DFT results

Task: estimate the r2SCAN+rVV10 result for an ultrathin sheet of SnGeS2Se2 [Pm, No. 6] (2 layers) (remark: doubtful).
Answer: ionization potential (IP) 6.0 eV

Task: estimate the HSE06@PBE result for the (10-10) surface of wurtzite BP [P63mc] (5.5 Å film).
Answer: ionization potential (IP) 5.9 eV

Q: What does LDA give for a film with its surfaces parallel to the (110) planes of mercury telluride (about 7 Å thick)?
A: The ionization potential (IP) is 5.1 eV.

Q: What does LDA give for an ultrathin sheet of bismuth sulfide [R-3m, No. 166] (1 layer)?
A: The ionization potential (IP) is 6.6 eV.

Q: What does PBEsol+D3(BJ) give for the (11-20) surface of InGaP2 [P3m1] (6.0 Å film)?
A: The ionization potential (IP) is 5.5 eV.

Task: estimate the HSE06@PBE result for an ultrathin sheet of In2SeS [P3m1, No. 156] (4 layers) (remark: doubtful).
Answer: ionization potential (IP) 6.3 eV

Q: What does r2SCAN give for the (100) surface plane of rutile (titanium dioxide) (6.9 Å film)?
A: The ionization potential (IP) is 8.2 eV.
When TiO2 (P42/mnm) is measured, the ionisation energy is 8 eV ((110) face).

Q: What does PBEsol give for Na3In2CoO6(010) surface [C2/m, No. 12] (14.1 Å film)?
A: The ionization potential (IP) is 3.6 eV.

Task: estimate the PBEsol result for zirconium titanate(110) surface [C2/m, No. 12] (3.7 Å film).
Answer: ionization potential (IP) 7.4 eV

Q: What does HSE06@PBE give for a film with its surfaces parallel to the (110) planes of indium antimonide (about 9 Å thick, with As for the outermost Sb)?
A: The ionization potential (IP) is 5.0 eV.

Task: estimate the PBE result for wurtzite aluminum nitride(10-10) surface (8.1 Å film).
Answer: ionization potential (IP) 5.6 eV
In the lab, AlN (P63mc) shows an ionisation energy of 9.5 eV (air-exposed epitaxial film, unchanged after sputter and anneal, synchrotron ARUPS).

Q: What does PBEsol give for the (001) surface plane of galena (lead sulfide) (8.9 Å film)?
A: The ionization potential (IP) is 4.4 eV.
As measured, PbS (Fm-3m) has an ionisation energy of 5 eV (photoemission threshold).

Q: What does PBE+D3 give for θ-alumina(100) surface [C2/m, No. 12] (5.8 Å film)?
A: The ionization potential (IP) is 7.0 eV.

Q: What does WC give for a sheet of MoSTe (remark: doubtful)?
A: The ionization potential (IP) is 5.4 eV.

Q: What does r2SCAN give for InAl2BP4(11-20) surface [P3m1, No. 156] (7.5 Å film)?
A: The ionization potential (IP) is 5.5 eV.

Q: What does PBEsol give for an ultrathin sheet of MnBi2Te4 (under +0.8% of biaxial strain in its plane)?
A: The ionization potential (IP) is 4.7 eV.